First-principles data

DFT-PBEsol run on InSb-I finished: cell volume per atom = 34.7 A^3/atom; vs expt.: volume = 33.98 Å³/atom (diffraction)
DFT-r2SCAN run on Fr4OCl2 (100) surface [I4/mmm], 14.5 Å thick layer finished: computed E_g (direct) = 0.681 eV
DFT-PBEsol run on LaRu2GeP (100) surface [I4mm], 6.2 Å thick layer finished: E_surf = 2.00 J/m²
PET-MAD-S 1.6+D3(BJ) (machine-learned potential) run on Ba2Ag2AsSb [P-6m2], (11-20) surface, 7.0 Å film finished: E_surf = 0.92 J/m²
DFT-r2SCAN run on Cr2Hf2C3 [P-1], cobalt-on-chromium substitution (Co_Cr), substituted fraction x = 1/10 (remark: doubtful: it includes the strain energy of another functional's geometry) finished: substitution energy = 0.60 eV
DFT-HSE06 run on LaPdAuSn2 (100) surface [P4/nmm], 9.2 Å thick layer finished: electron work function = 4.15 eV
BEEF-vdW run on Cu2CdGeSSe3 (010) surface [Cm], 12.0 Å thick layer (remark: doubtful: it includes the strain energy of another functional's geometry) finished: E_surf = 0.46 J/m²
DFT-r2SCAN run on Hf2RhZn, film, in (110) orientation,, ≈9 Å thick, Rh → Ir substitution at the outermost Rh sites finished: electronic DOS in a window of about ±0.2 eV centered on the Fermi energy = 0.672 states/eV per atom
DFT-r2SCAN run on TiIrGa5 [P4/mmm], Li substituting for Ga (11-fold site), 1 in 20 (remark: doubtful: the cells may differ in a second way, such as a distortion that only some of them made, so their differences needn't come from the stated change) finished: electronic DOS in a window of about ±0.4 eV centered on the Fermi energy = 0.339 states/eV per atom
DFT-PBEsol run on NpRu2Si2 (100) surface [I4/mmm], 8.2 Å thick layer finished: average nearest-neighbor distance = 2.473 Å, film thickness measured between the outermost atomic centers = 6.279 Å, separation of the closest pair of atoms = 2.316 Å
DFT-r2SCAN run on MnGa2O4 [C2/m], (010) surface, 7.5 Å film (remark: not the ground state) finished: computed VBM–CBM gap = 1.00 eV
WC run on CaCu2Si (10-10) surface [P63/mmc], 3.5 Å thick layer finished: electron work function = 3.11 eV
PET-OMat-S (machine-learned potential) run on RbKCuAs [Ama2] finished: cell volume per atom = 30.4 A^3/atom
DFT-r2SCAN run on VNbO4 [C2/c] finished: largest local spin magnetic moment μ_spin = 1.538 μ_B
DFT-r2SCAN run on PtAu4 (101) surface [I4/m], 3.4 Å thick layer finished: electron work function = 5.26 eV
DFT-r2SCAN run on Ni3Pt5Si4 [I-42m] finished: cell volume per atom = 14.3 A^3/atom